Computed values

1. TiRuNiSi2 (I-4m2): AM05 calculated electronic band gap 0.0 eV
2. BaS3 (P-421m), -1% biaxial strain in the (110) plane: HSE06@PBE calculated electronic band gap 2.4 eV; vs experimental value: BaS3 (P-421m): band gap = 2.51 eV (nanostructure, diffuse reflectance)
3. alpha-B: HSE06 calculated electronic band gap 2.1 eV; vs experimental value: B (β-rhombohedral, R-3m): band gap = 1.5 eV (approximate)
4. trigonal ordered ZnS$_{0.5}$Te$_{0.5}$ (P3m1): SCAN calculated electronic band gap 0.7 eV; vs experimental value: ZnS0.5Te0.5 (alloy): band gap = 2.36 eV
5. GaN, -1% uniaxial strain along [0001]: r2SCANh calculated electronic band gap 3.1 eV; vs experimental value: unstrained GaN (P63mc): band gap = 3.4 eV (bulk)
6. zincblende BP: HSE06@PBE calculated electronic band gap 2.0 eV; vs experimental value: band gap = 2.0 eV (adamantine, 300 K)
7. trigonal ZnSiN$_{2}$ (P3m1), -2% biaxial strain in the (0001) plane: HSE06@PBE calculated electronic band gap 2.4 eV
8. cubic BAs, at 5 GPa: PBE calculated electronic band gap 1.2 eV; vs experimental value: BAs (zincblende, F-43m) at ambient pressure: band gap = 1.83 eV (single crystal, UV-Vis transmission)